Calculated properties

According to hybrid DFT (HSE06), Ti2MoAl5 (space group Pmm2) has a N(E) within ~0.2 eV of EF of 0.336 states/eV per atom, a polycrystalline shear modulus in the Voigt-Reuss-Hill approximation of 83.81 GPa, a Young's modulus (Voigt–Reuss–Hill average) of 207.3 GPa, a Poisson's ratio νH in the Hill approximation of 0.237, a longitudinal sound velocity vl (polycrystalline) of 7.448 km/s and an aggregate shear-wave velocity VS of 4.375 km/s.

According to mBEEF, K2IBr3 (space group C2/m) has a conduction-band effective mass of 1.20 mₑ.

According to DFT-PBEsol, Al3NAs2 (space group I-4m2) (uniaxial [110] strain of -1.5%) has an atomic volume of 18 Å3/atom.

At the PET-OMat-S+D3(BJ) (machine-learned potential) level, HfZrN2O (space group I4mm) (remark: without LO-TO splitting) shows a highest-frequency Γ mode without LO–TO splitting of 780 cm⁻¹.

At the r²SCAN+D3(BJ) level, Y2Cl2IBr3 (space group P1) shows an atomic volume of 36 Å3/atom.

At the rVV10 level, Al2S2IBr (space group Cm) (+2.4% shear strain between [010] and [100]) shows a frequency of the lowest Γ-point optical mode (negative values denote imaginary frequencies) of 38.00 cm⁻¹.

At the optB88-vdW level, HfSi2C3 (space group P3m1) shows a mh* (harmonic average over directions) of 2.260 mₑ.

At the DFT-PBEsol level, BaCaCu4In2 (space group Pmm2) shows a theoretical bandgap of 0.0 eV.

At the hybrid DFT (HSE06) level, PbSn (space group Pmna) shows a theoretical bandgap of 0.0 eV.

At the DFT-PBEsol level, SrFeCoSi2 (space group I-4m2) (+0.75% biaxial strain in the (001) plane) shows a frequency of the lowest Γ-point optical mode (negative values denote imaginary frequencies) of 157.0 cm⁻¹.

Measurements on MgWO4 (wolframite, monoclinic, P2/c) find a band gap of 4.06 eV. At the DD-RSH-CAM level, MgWO4 (magnesium tungstate) (space group I41/a) shows a theoretical bandgap of 5.8 eV.

At the DFT (r2SCAN) level, Mg3Hf2 (space group R-3m) shows a lattice parameter a of 3.195 Å, a cell length c of 38.48 Å, a mass density of 6.297 g/cm^3 and a mean nearest-neighbour (NN) spacing of 3.113 Å.

At the DFT-PBEsol level, Zr3HfO8 (space group I-42m) shows an atomic volume of 11 Å3/atom.

At the HISS level, Au2InSn7 (space group P1) shows a theoretical bandgap of 0.0 eV.

According to PET-OMAD-S (machine-learned potential), BaSrSi (space group F-43m) has a frequency of the lowest Γ-point optical mode (negative values denote imaginary frequencies) of 105.1 cm⁻¹.

According to DFT (LDA), Na2Cu2SnTe4 (space group C2/m) has a theoretical bandgap of 0.0 eV.